{"formula": "monoclinic GaAlS₃", "sg": "Cm", "xc": "DFT-PBE", "volume [Å³ per atom]": 20}
{"formula": "tetragonal B₂NAs", "sg": "P-4m2", "case": "+1% biaxial strain parallel to (110), zero out-of-plane strain", "xc": "GFN1-xTB (tight binding)", "energy relative to the unstrained cell [meV/atom]": 3.074, "mean in-plane stress, positive in tension [GPa]": 5.029}
{"formula": "KBe2BO3F2", "sg": "R-3c", "case": "+1.2% uniaxial strain along [0001]", "xc": "DFT-PBEsol", "lattice constant a [Å]": 4.428, "lattice constant c [Å]": 38.11, "density [g/cm³]": 2.371, "mean distance to the nearest neighbour [Å]": 1.600, "shortest distance from F to its first shell of neighbours [Å]": 1.534, "longest distance from F to its first shell of neighbours [Å]": 1.534, "experiment": "unstrained KBe2BO3F2 (R-3c layered structure): a = 4.429, c = 37.11 Å (300 K, synchrotron powder XRD); unstrained KBe2BO3F2 (R32): density = 2.4 g/cm³ (single crystal)"}
{"formula": "orthorhombic CuGaAsCl", "sg": "I2₁2₁2₁", "xc": "WC", "remark": "doubtful: the gap is so narrow that the bands may be crossed or inverted", "theoretical smallest direct gap [eV]": 0.225}
{"formula": "orthorhombic ordered Sc₀.₈In₀.₂N", "sg": "Immm", "case": "(010) plane strained biaxially by -1.6%", "xc": "DFT-PBE", "volume [Å³ per atom]": 12}
{"formula": "InGaSb2", "sg": "P3m1", "xc": "DFT-PBE", "remark": "without LO-TO splitting", "top optical phonon [cm⁻¹]": 212}
{"formula": "hexagonal Ti₂NBr", "sg": "P-6m2", "case": "(0001) plane strained biaxially by -1%", "xc": "PET-OMat-S (machine-learned potential)", "lowest optical phonon at the zone centre (negative if imaginary) [cm⁻¹]": 177.3}
{"formula": "trigonal Ce₂HfO₆", "sg": "P-3m1", "xc": "MS2", "theoretical band gap [eV]": 1.9}
{"formula": "tetragonal Sr₂ZnN₂", "sg": "I4/mmm", "case": "+2% biaxial strain parallel to (100), zero out-of-plane strain", "xc": "HSE06@PBE", "theoretical band gap [eV]": 1.6}
{"formula": "Ir2Al9", "sg": "P21/c", "case": "-2.4% uniaxial strain along [001]", "xc": "DFT-PBE", "longest distance from Ir to its first shell of neighbours [Å]": 2.602, "mean transverse strain [%]": 0.473}
{"formula": "WMo3S5Se3", "sg": "Cm", "case": "+1.5% biaxial strain in the (100) plane, other dimensions held", "xc": "GFN1-xTB (tight binding)", "remark": "doubtful: it relaxed to a cell whose proportions differ from the given one's by over 8%", "energy relative to the unstrained cell [meV/atom]": 4.656, "mean in-plane stress, positive in tension [GPa]": 2.655}
{"formula": "orthorhombic Ba₂OCl₂", "sg": "Cmmm", "xc": "MACE-MPA-0+D3(BJ) (machine-learned potential)", "energy of formation [eV per atom]": -2.7}
{"formula": "trigonal ordered W₀.₅Mo₀.₅N", "sg": "P3m1", "xc": "PET-MAD-S 1.6 (machine-learned potential)", "remark": "without LO-TO splitting", "top optical phonon [cm⁻¹]": 609}
{"formula": "orthorhombic ordered PbZr₀.₅Ti₀.₅O₃", "sg": "Pmm2", "case": "(010) plane strained biaxially by +2.25%", "xc": "SCAN", "theoretical smallest direct gap [eV]": 2.747}
{"formula": "Na3Cl2Br", "sg": "P-6m2", "case": "+3% biaxial strain in the (0001) plane, other dimensions held", "xc": "PW91", "theoretical band gap [eV]": 4.0}
{"formula": "monoclinic GaAl₅N₃P₃", "sg": "Cm", "case": "(001) plane strained biaxially by -0.5%", "xc": "DFT-PBEsol", "longest distance from P to its first shell of neighbours [Å]": 2.451, "strain normal to the (001) plane [%]": 0.412}
{"formula": "Pb2TeS", "sg": "P4/mmm", "xc": "DFT-PBE", "remark": "doubtful", "density of states within about 0.2 eV of the Fermi level [states/eV per atom]": 0.369, "mean Fermi velocity [10⁵ m/s]": 6.485}
{"formula": "ReSSe", "case": "2D sheet", "xc": "DFT-PBEsol", "density of states within about 0.2 eV of the Fermi level [states/eV per atom]": 0.585}
{"formula": "face-centered cubic Li", "case": "(111) plane strained biaxially by +1%", "xc": "MEAM (force field)", "volume [Å³ per atom]": 22, "experiment": "unstrained Li (Fm-3m): volume = 21.35 Å³/atom (diffraction)"}
{"formula": "orthorhombic NbW₂MoSe₈", "sg": "Pmm2", "case": "uniaxially strained by +2% along [001]", "xc": "GFN1-xTB (tight binding)", "volume [Å³ per atom]": 19}
{"formula": "ZrSeTe", "sg": "P-6m2", "case": "-1% uniaxial strain along [11-20]", "xc": "PBE+D3(BJ)", "lattice constant a [Å]": 3.753, "lattice constant c [Å]": 13.19, "density [g/cm³]": 6.194, "mean distance to the nearest neighbour [Å]": 2.794, "shortest distance from Se to its first shell of neighbours [Å]": 2.722, "longest distance from Se to its first shell of neighbours [Å]": 2.730}
{"formula": "rutile GeO₂", "sg": "P4₂/mnm", "case": "uniaxially strained by +2% along [001]", "xc": "rSCAN", "lowest optical phonon at the zone centre (negative if imaginary) [cm⁻¹]": 169.1}
{"formula": "PbS", "sg": "P63mc", "xc": "DFT-PBE", "volume [Å³ per atom]": 33, "experiment": "PbS (Fm-3m): volume = 26.15 Å³/atom (diffraction)"}
{"formula": "orthorhombic VW₂N₃", "sg": "Amm2", "case": "sheared by +2.25% between the [010] and [100] axes", "xc": "PET-MAD-S 1.6 (machine-learned potential)", "energy relative to the unstrained cell [meV/atom]": 2.219, "shear stress [GPa]": 3.094}